Computed values

r²SCAN+rVV10 run on trigonal Cs3Bi2Cl6F3 (P-3m1) finished: ΔEf = -2.1 eV per atom
DFT (r2SCAN) run on cubic ZrRhSb (F-43m) finished: ΔEf = -1.1 eV per atom
rev-vdW-DF2 run on rhombohedral PtGeI6 (R-3) finished: ΔEf = -0.2 eV per atom
DFT (r2SCAN) run on tetragonal EuAu2Ge2 (I4/mmm) finished: ΔEf = -0.5 eV per atom
DFT (PBE) run on tetragonal Li3TlI4 (I-42m) finished: ΔEf = -1.1 eV per atom
r²SCAN+rVV10 run on triclinic MgVO3 (P-1) finished: ΔEf = -2.8 eV per atom
DFT (r2SCAN) run on monoclinic GdC4 (P21/c) finished: ΔEf = -0.2 eV per atom
DFT (r2SCAN) run on wurtzite MgTe (P63mc) finished: ΔEf = -1.1 eV per atom [measured: formation enthalpy -208 kJ/mol (powder, tabulated experimental enthalpy)]